At the DFT (PBE) level, the (001) surface plane of Ru2Al3 (I4/mmm) (d_slab = 14.4 Å) shows an E_vac − E_F of 3.30 eV.
According to DFT (r2SCAN), the (100) surface plane of YTiSi (P4/nmm) (d_slab = 10.1 Å) (remark: doubtful) has an E_vac − E_F of 3.48 eV.
According to DFT (PBE), the (001) surface plane of FeB-type TiB (d_slab = 9.0 Å) has an E_vac − E_F of 3.65 eV.
Experiment gives the (110) surface of Mo (Im-3m) a work function of 4.95 eV ((110) face). According to DFT (PBE), the (110) surface plane of Mo (Im-3m) (d_slab = 15.7 Å) has an E_vac − E_F of 4.52 eV.